Calculated properties

According to r2SCAN+rVV10, LiSr4SbS3 (P63/mmc) has a V/N of 27.4 Å^3/atom.

At the r2SCAN level, AgNb$_{2}$O$_{6}$ (Immm) shows a V/N of 12.7 Å^3/atom.

At the LDA level, Nb$_{5}$Sn$_{4}$ (I4/m) shows a V/N of 19.8 Å^3/atom.

According to r2SCAN, LaOI (R-3m) has a V/N of 28.1 Å^3/atom. Experiment gives LaOI (P4/nmm) a volume of 26.12 Å³/atom (diffraction).

According to r2SCAN, NaSr$_{4}$SnSe$_{2}$S$_{2}$ (P$\bar{4}$2m) has a V/N of 29.4 Å^3/atom.

According to r2SCAN, La$_{2}$SiC (P2$_{1}$/m) has a V/N of 25.0 Å^3/atom.

According to r2SCANh, CuSc31Se32S16 (C2/m) has a V/N of 23.2 Å^3/atom.

According to PBEsol, CaFe$_{2}$P$_{2}$ (I4/mmm) has a V/N of 13.8 Å^3/atom. In experiments on it, the volume is 14.84 Å³/atom (diffraction).